Simulation summary

Within PET-OMat-S (machine-learned potential), OsPdP (F4̄3m) (keeping the OsPdAs lattice) (remark: without LO-TO splitting) is found to have a highest-frequency Γ mode without LO–TO splitting of 246 cm^-1.
Within BLYP, infinite-layer CaCuO₂ (remark: without LO-TO splitting) is found to have a highest-frequency Γ mode without LO–TO splitting of 541 cm^-1. In the lab, CaCuO2 (infinite-layer, P4/mmm) shows a highest zone-centre phonon of 573 cm⁻¹ (film, 300 K, infrared reflectivity).
Within r2SCAN+D3(BJ), CdI2-type VI₂ (remark: without LO-TO splitting) is found to have a highest-frequency Γ mode without LO–TO splitting of 208 cm^-1.
Be₄ZnSe₅ (I4̄m2) was studied in SevenNet-l3i5 (machine-learned potential) (remark: without LO-TO splitting), where its highest-frequency Γ mode without LO–TO splitting equals 570 cm^-1.
orthorhombic SiS₂ (+1.5% uniaxial deformation along [100]) was studied in optPBE-vdW (remark: without LO-TO splitting), where its highest-frequency Γ mode without LO–TO splitting equals 594 cm^-1. As measured, unstrained SiS2 (bulk chain structure of edge-sharing tetrahedra, Ibam) has a highest zone-centre phonon of 630 cm⁻¹ (Raman).
ordered SnS₁.₅Se₀.₅ (P1̄) (biaxially strained by +1.6% in the (100) plane) was studied in CHGNet 0.3.0+D3(BJ) (machine-learned potential) (remark: without LO-TO splitting), where its highest-frequency Γ mode without LO–TO splitting equals 271 cm^-1.
Within LDA, CrF₆ (R3̄) (remark: without LO-TO splitting) is found to have a highest-frequency Γ mode without LO–TO splitting of 713 cm^-1.
Within r2SCAN, KNaZnS₂ (C2/c) (remark: without LO-TO splitting) is found to have a highest-frequency Γ mode without LO–TO splitting of 334 cm^-1.
Within r2SCAN, pyrite-type GeN2 (Pa-3) (+0.5% biaxial strain in the (001) plane) (remark: without LO-TO splitting) is found to have a highest-frequency Γ mode without LO–TO splitting of 977 cm^-1.
Within HSE06, Y₂N (R3̄m) (remark: without LO-TO splitting) is found to have a highest-frequency Γ mode without LO–TO splitting of 387 cm^-1.
Within PET-OMat-S (machine-learned potential), SrCaZn (P4/nmm) (remark: without LO-TO splitting) is found to have a highest-frequency Γ mode without LO–TO splitting of 204 cm^-1.
Within PBEsol, CsKNaSb (P-3m1) (remark: without LO-TO splitting) is found to have a highest-frequency Γ mode without LO–TO splitting of 145 cm^-1.
Within PBEsol, Sc₂HfAu₂ (P3̄m1) (remark: without LO-TO splitting) is found to have a highest-frequency Γ mode without LO–TO splitting of 205 cm^-1.
ordered W₀.₅Mo₀.₅Ru₂Cu (Amm2) was studied in PBEsol (remark: without LO-TO splitting), where its highest-frequency Γ mode without LO–TO splitting equals 253 cm^-1.
CaAg₂Sn₃ (P6/mmm) (keeping the BaAg₂Sn₃ lattice) was studied in HSE06 (remark: without LO-TO splitting), where its highest-frequency Γ mode without LO–TO splitting equals 159 cm^-1.
3C-SiC (F-43m) (+1% biaxial strain in the (111) plane) was studied in PBEsol (remark: without LO-TO splitting), where its highest-frequency Γ mode without LO–TO splitting equals 783 cm^-1. In experiments on unstrained SiC (3C (zinc blende), F-43m), the highest zone-centre phonon is 797.5 cm⁻¹ (292 K, FTIR reflectance).
Nb3Rh (Pm-3n) (-0.75% biaxial strain in the (001) plane) was studied in HSE06 (remark: without LO-TO splitting), where its highest-frequency Γ mode without LO–TO splitting equals 333 cm^-1.
CsPbBr₃ (I4/mcm) was studied in PBEsol (remark: without LO-TO splitting), where its highest-frequency Γ mode without LO–TO splitting equals 155 cm^-1.
Within PET-MAD-S 1.6 (machine-learned potential), ZnGeAsSb (Cc) (remark: without LO-TO splitting) is found to have a highest-frequency Γ mode without LO–TO splitting of 253 cm^-1.
Zn₂Si (Fm3̄m) (biaxially strained by -2% in the (001) plane) was studied in r2SCAN (remark: without LO-TO splitting), where its highest-frequency Γ mode without LO–TO splitting equals 256 cm^-1.
Within PBEsol, CsMgN₃O₆ (R3) (remark: without LO-TO splitting) is found to have a highest-frequency Γ mode without LO–TO splitting of 1392 cm^-1.
Within r2SCAN+D3(BJ), Al₂Te₅ (Cmc2₁) (biaxially strained by +1% in the (001) plane) (remark: without LO-TO splitting) is found to have a highest-frequency Γ mode without LO–TO splitting of 385 cm^-1.
Within r2SCAN, RbKAuBi (Ama2) (remark: without LO-TO splitting) is found to have a highest-frequency Γ mode without LO–TO splitting of 149 cm^-1.
Within r2SCAN, CaCdOSe (P6₃mc) (remark: without LO-TO splitting) is found to have a highest-frequency Γ mode without LO–TO splitting of 540 cm^-1.
Within PBEsol, MgCuO₂ (Cmme) (ε = +3% along [010], all other strain components zero) (remark: without LO-TO splitting) is found to have a highest-frequency Γ mode without LO–TO splitting of 503 cm^-1.
YScC (P2/m) (+2.4% uniaxial strain along [010], other dimensions held) was studied in PBEsol (remark: without LO-TO splitting), where its highest-frequency Γ mode without LO–TO splitting equals 526 cm^-1.
Within r2SCAN, Zr4PdAu (I422) (remark: without LO-TO splitting) is found to have a highest-frequency Γ mode without LO–TO splitting of 222 cm^-1.
Within r2SCAN, FeCuC₅N₆O (I4mm) (biaxially strained by -1.2% in the (001) plane) (remark: without LO-TO splitting) is found to have a highest-frequency Γ mode without LO–TO splitting of 2306 cm^-1.
zinc-blende InP (F-43m) (+3.6% shear strain between [001] and [110]) was studied in MACE-MPA-0 (machine-learned potential) (remark: without LO-TO splitting), where its highest-frequency Γ mode without LO–TO splitting equals 287 cm^-1. In experiments on unstrained InP (zinc blende, F-43m), the highest zone-centre phonon is 305 cm⁻¹ (single crystal, 300 K, Raman scattering).
Within PBEsol, Rb₃Al₂GaBi₃H₃ (R3) (remark: without LO-TO splitting) is found to have a highest-frequency Γ mode without LO–TO splitting of 1553 cm^-1.
CdSe (P4₂/mnm) was studied in PBEsol (remark: without LO-TO splitting), where its highest-frequency Γ mode without LO–TO splitting equals 196 cm^-1.
RbBa2O6At (R-3) was studied in r2SCAN+D3(BJ)-ATM (remark: without LO-TO splitting), where its highest-frequency Γ mode without LO–TO splitting equals 654 cm^-1.